Computed values

According to DFT-r2SCAN, a 2D slab of ZrS2 (uniaxially strained by +4% along a shortest lattice vector) has an ionization energy of 6.77 eV. According to revPBE, LaCrGe3 (space group P6_3/mmc, no. 194) has a D(E) averaged from about 0.2 eV below to about 0.2 eV above E_F of 0.340 states/eV per atom, a spin polarization near E_F of -57.21 % and a maximum local spin moment of 1.402 Bohr magnetons. In the lab, it shows an ordered moment of 1.4 μB (hexagonal perovskite, for Cr, 5 K, neutron powder diffraction).